{"compound": "AlGaN2", "space_group": "P3m1, no. 156", "method": "vdW-DF2", "cell volume per atom [Å³ per atom]": 11.9}
{"compound": "Sr2HfSnO6", "space_group": "I4/m, no. 87", "system": "-3% biaxial strain in the (001) plane", "method": "GGA-PBEsol", "cell volume per atom [Å³ per atom]": 12.8}
{"compound": "ζ′-Au5Sn", "system": "-2% uniaxial strain along [11-20]", "experiment": "unstrained Au5Sn (R32): volume 17.88 Å³/atom (diffraction)", "method": "GGA-PBE", "cell volume per atom [Å³ per atom]": 18.8}
{"compound": "AgBiO3", "space_group": "R-3", "system": "-2.4% biaxial strain in the (0001) plane", "experiment": "unstrained AgBiO3 (R-3): volume 14.81 Å³/atom (diffraction)", "method": "GGA-PBEsol", "cell volume per atom [Å³ per atom]": 14.3}